DFT results

r²SCAN run on Lu2InGaO6 [P-6m2, hexagonal] finished: CBM effective mass = 0.38 mₑ
r²SCAN run on Mg2Cd2SSeTe2 [Pmm2], -1% biaxial strain in the (001) plane finished: unit-cell parameter a = 4.352 Å, unit-cell edge length b = 8.750 Å, lattice constant c = 6.224 Å, calculated density = 4.482 g/cm^3, average nearest-neighbor distance = 2.606 Å, minimum first-shell distance around Mg = 2.495 Å
PW91 run on Au5Bi [R32, rhombohedral] finished: frequency of the lowest Γ-point optical mode (negative values denote imaginary frequencies) = 25.31 cm^-1
r²SCAN run on LiAuSb [F-43m, cubic] finished: unit-cell parameter a = 6.370 Å, calculated density = 8.368 g/cm^3, average nearest-neighbor distance = 2.758 Å [experiment: a = 6.328 Å (ordered ternary Zintl phase, fcc)]
GGA-PBEsol run on NiFe3O6 [R3, rhombohedral] (remark: doubtful) finished: V/N = 8.6 Å³/atom
HSE06@PBE run on cubic KTaO3, uniaxially strained by -4.5% along [111], zero transverse strain finished: theoretical Eg^dir = 4.326 eV [experiment: unstrained KTaO3 (Pm-3m): smallest direct gap 4.35 eV (single crystal, spectroscopic ellipsometry)]
PET-MAD-S 1.6 (machine-learned potential) run on Lu2AlAs3 [P-6m2, hexagonal] (remark: without LO-TO splitting) finished: top zone-centre optical mode = 299 cm^-1
r²SCAN+rVV10 run on GaTe, sheet (remark: doubtful: the result may have an error that comes from the set-up or the analysis) finished: CBM effective mass = 0.27 mₑ
LDA run on Sr3SSe2 [P-6m2] finished: harmonic mean of the directional hole effective masses = 0.860 mₑ
HSE run on Zn5S2Se3 [I-4m2] finished: theoretical VBM–CBM gap = 2.58 eV [experiment: ZnS0.4Se0.6 (alloy, F-43m): band gap 2.83 eV (film, optical transmittance)]
GGA-PBEsol run on Fe3Co7 [Amm2], +1% biaxial strain in the (001) plane finished: theoretical VBM–CBM gap = 0.00 eV
GGA-PBEsol run on Cs2Se3 [Cmc21, orthorhombic] finished: frequency of the lowest Γ-point optical mode (negative values denote imaginary frequencies) = 23.93 cm^-1
PET-OMat-S (machine-learned potential) run on BaCu3Ga4 [P4/mmm, tetragonal], (001) biaxial strain, ε = +0.5% finished: V/N = 19.4 Å³/atom
GGA-PBEsol run on Cu2SnS3 [Cm, monoclinic], Imm2 ordering finished: calculated density = 4.839 g/cm^3, average nearest-neighbor distance = 2.298 Å [experiment: Cu2SnS3 (ZnS type, F-43m): density 4.74 g/cm³ (X-ray)]
GGA-PBE run on HfCoIr2Si4 [Pm, monoclinic] finished: average DOS within approximately ±0.2 eV of the Fermi level = 0.362 states/eV per atom
GFN1-xTB (tight binding) run on SiGe [P-6m2, hexagonal], (10-10) biaxial strain, ε = -1% finished: V/N = 22.9 Å³/atom
PBEsol0 run on SnSSe [C2/m, monoclinic], under uniaxial strain of -2% in the [010] direction finished: theoretical VBM–CBM gap = 1.85 eV [experiment: SnSSe (alloy, P-3m1): band gap 1.59 eV (nanostructure, diffuse reflectance)]
HSE06@PBE run on Al2NCl, two-dimensional (2D) nanosheet finished: ionization potential = 5.99 eV
TASK run on ScVAs2Br2 [Pm, monoclinic], under uniaxial strain of +1.5% in the [010] direction finished: theoretical VBM–CBM gap = 0.93 eV
revPBE run on MoBiBr [P-6m2] finished: average DOS within approximately ±0.2 eV of the Fermi level = 1.090 states/eV per atom
r²SCAN run on Na2CdSiO4 [C2221] finished: ΔHf = -2.24 eV/atom
GGA-PBEsol run on ZrSeTe [R3m, rhombohedral] (remark: doubtful: it includes the strain energy of another functional's geometry) finished: ΔHf = -0.99 eV/atom
AM05 run on BiScSeTe2, two-dimensional (2D) nanosheet, uniaxial ε = +2.4% along the shortest lattice translation finished: ionization potential = 5.45 eV
rev-vdW-DF2 run on SiC [P-6m2, hexagonal], (0001) biaxial strain, ε = +3.6% finished: strain along the (0001) plane normal = -0.971 %